Calculated properties

Experimentally, Cs2AgVS4 (Fddd) has a volume of 30.87 Å³/atom (diffraction). Cs2AgVS4 in Fddd was studied in AM05, where its volume equals 31.5 Å³/atom. Experimentally, Mn3Al2Si3O12 (Ia-3d) has a volume of 9.81 Å³/atom (348 K, diffraction). Within r2SCAN+D3, Mn3Al2Si3O12 in Ia-3d (remark: D3 may have made this false) is found to have a volume of 9.7 Å³/atom. Within r2SCAN0, L12 scandium trialuminide is found to have a volume of 17.0 Å³/atom. Within HSE, rhombohedral cesium germanium trichloride in R3m, no. 160 is found to have a volume of 34.0 Å³/atom. Measurements on AuSe (C2/m) find a volume of 23.02 Å³/atom (diffraction). Within r2SCANh, AuSe in C2/m is found to have a volume of 25.3 Å³/atom. As measured, Ni2B (I4/mcm) has a volume of 8.82 Å³/atom (diffraction). Within r2SCANh, dinickel boride (Ni2B) in I4/mcm, no. 140 is found to have a volume of 8.4 Å³/atom. When GaTe (C2/m) is measured, the volume is 29.94 Å³/atom (diffraction). monoclinic gallium(II) telluride in C2/m, no. 12 was studied in PBE0, where its volume equals 33.3 Å³/atom. As measured, NiCr2O4 (Fd-3m) has a volume of 10.24 Å³/atom (302 K, diffraction). NiCr2O4 in Fd-3m was studied in optB88-vdW, where its volume equals 10.2 Å³/atom.